Simulation summary

At the r2SCAN meta-GGA level, TeO3 (space group No. 167) (+1.2% (0001) biaxial strain) shows a mean atomic volume of 11.7 Å³/atom. Measurements on unstrained TeO3 (R-3c) find a volume of 11.35 Å³/atom (diffraction). At the HSE06 hybrid DFT level, RuCoYP2 (space group No. 22) shows a mean atomic volume of 14.3 Å³/atom. According to GFN1-xTB (tight binding), Sn6SiC (space group No. 156) has a mean atomic volume of 26.4 Å³/atom. At the DFT (PBEsol) level, beta-Sn shows a mean atomic volume of 26.9 Å³/atom. As measured, Sn (I41/amd) has a volume of 27.05 Å³/atom (diffraction).